HISS run on CaNiSi2 (space group Cmcm) finished: volume per atom = 17.2 Å³/atom
HSE06 hybrid DFT run on FeAsO4 (space group P-1), Co substituting for Fe, 1 in 10 finished: a-axis length = 5.417 angstrom, unit cell dimension b = 5.500 angstrom, unit-cell edge length c = 6.538 angstrom, mean dopant-site bond length (CN = 5) = 1.934 angstrom, ΔV/V (per-atom volumes) = -0.388 %
r²SCAN+rVV10 run on delafossite copper gallium oxide finished: theoretical largest energy gap near the Fermi level = 1.317 eV, theoretical ε(lowest unoccupied) − ε(highest occupied) = 1.317 eV; vs experimental value: band gap 2.55 eV (powder, optical absorption)
r2SCAN meta-GGA run on strontium gold germanide SrAu₂Ge₂ (space group Cmme, orthorhombic), Al atom occupying a Ge lattice site (4-fold site), 1-in-12 replacement finished: a-axis length = 6.310 angstrom, unit cell dimension b = 6.342 angstrom, unit-cell edge length c = 10.72 angstrom, mean dopant-site bond length (CN = 4) = 2.585 angstrom, ΔV/V (per-atom volumes) = -0.340 %
PBEsol+DMFT run on VGe₃O₈ (space group Immm, orthorhombic) finished: theoretical band gap E_g = 0.63 eV
r2SCAN meta-GGA run on sodium silver thallium fluoride NaAgTl₂F₆ (space group R3, rhombohedral), Si atom occupying a Tl lattice site (6-fold site), 1-in-6 replacement finished: net spin magnetization integrated over the cell = 1 Bohr magnetons, maximum local spin moment = 0.265 Bohr magnetons
PET-OMat-S (machine-learned potential) run on calcium hafnium zirconium nitride Ca₃HfZr₂N₆ (space group C2/m, monoclinic) (remark: without LO-TO splitting) finished: highest-frequency Γ mode without LO–TO splitting = 598 cm-1
r²SCAN+SOC run on intermetallic Sc₂IrPt (space group Cmmm, orthorhombic) finished: DOS near E_F (about ±0.4 eV) = 0.476 states/eV per atom
HSE06 hybrid DFT run on monoclinic ruthenium tetraphosphide, Pb atom occupying a P lattice site (next to 3 P and 1 Ru), 1-in-24 replacement finished: theoretical largest energy gap near the Fermi level = 0.668 eV, theoretical ε(lowest unoccupied) − ε(highest occupied) = 0.000 eV; vs experimental value: undoped RuP4 (r, CdP4 type, P21/c): band gap 0.38 eV (powder, 300 to 500 K, thermal gap, twice the resistivity activation energy, resistivity vs temperature)
HISS run on In3GaTe4 (space group R-3m), (11-20) surface, 6.4 Å film finished: theoretical band gap E_g = 0.00 eV
r²SCAN+SOC run on intermetallic La₂Rh₄AgSn₃ (space group C222, orthorhombic), Pb atom occupying a Sn lattice site (8-fold site), 1-in-9 replacement finished: DOS near E_F (about ±0.4 eV) = 0.546 states/eV per atom
MACE-MPA-0 (machine-learned potential) run on intermetallic TaAu₄ (space group I4/m, tetragonal) finished: volume per atom = 17.5 Å³/atom
N12-SX run on potassium lithium zinc telluride KLiZnTe₂ (space group C2/m, monoclinic), (110) slab, 8.3 Å thick layer finished: ionization potential (IP) = 4.85 eV
r2SCAN meta-GGA run on tetragonal silver indium selenide, Re atom occupying an Ag lattice site, 1-in-10 replacement finished: a-axis length = 6.118 angstrom, unit-cell edge length c = 12.03 angstrom, mean dopant-site bond length (CN = 4) = 2.392 angstrom, ΔV/V (per-atom volumes) = 0.199 %
SevenNet-0 (machine-learned potential) run on lanthanum zirconate pyrochlore, Se atom occupying an O lattice site (next to 4 La), 1-in-28 replacement finished: substitution energy = 5.90 eV
HSEsol run on CuGe2P3 (space group Cc), (010) surface, 11.3 Å film finished: ionization potential (IP) = 5.07 eV
rVV10 run on gallium selenide GaSe₂ (space group P1̄, triclinic), two-dimensional crystal, 1 monolayer finished: directionally averaged hole effective mass (harmonic mean) = 1.898 m_0
r2SCAN meta-GGA run on strontium ruthenium phosphide SrRuP (space group P4/nmm, tetragonal) finished: a-axis length = 4.020 angstrom, unit-cell edge length c = 9.078 angstrom, density = 4.973 g/cc, mean nearest-neighbour distance = 2.624 angstrom, smallest interatomic separation = 2.328 angstrom
DFT (PBEsol) run on SnSeTe (space group Pnma, orthorhombic), (010) slab, 6.0 Å thick layer finished: mean nearest-neighbour distance = 2.720 angstrom, film thickness (nucleus to nucleus) = 3.952 angstrom, smallest interatomic separation = 2.660 angstrom
HSE06 hybrid DFT run on V2IrC (space group P63/mmc), (11-20) surface, 7.1 Å film finished: DOS near E_F (about ±0.2 eV) = 0.512 states/eV per atom
r²SCAN+D3(BJ) run on ZrHf₂Se₄Te₂ (space group Cm, monoclinic), two-dimensional crystal, 1 monolayer finished: theoretical band gap E_g = 0.29 eV
r2SCAN meta-GGA run on intermetallic Ti₂NbSn (space group Cmcm, orthorhombic), (001) slab, 7.1 Å thick layer finished: specific surface energy = 1.88 J/m2
HSE06 hybrid DFT run on intermetallic V₂Ru (space group P3̄m1, trigonal) (remark: doubtful: the average over energy may be far from the value at the Fermi level itself, and can even change the other way) finished: DOS near E_F (about ±0.4 eV) = 0.391 states/eV per atom
r²SCAN+rVV10 run on Mo₃NbS₃Se₅ (space group Cm, monoclinic), neutral Mo monovacancy (next to 2 S and 4 Se), 24-atom simulation cell finished: mean outward relaxation of the nearest neighbours around the defect = 0.052 angstrom, maximum host-atom displacement = 0.469 angstrom